SiO2 (P21/c), -0.75% biaxial strain in the (100) plane by HSE06 hybrid DFT => calculated minimum vertical band gap 7.570 eV [experiment: unstrained SiO2 (P42/mnm): optical gap = 8.75 eV (single crystal, 290 K, optical absorption threshold)]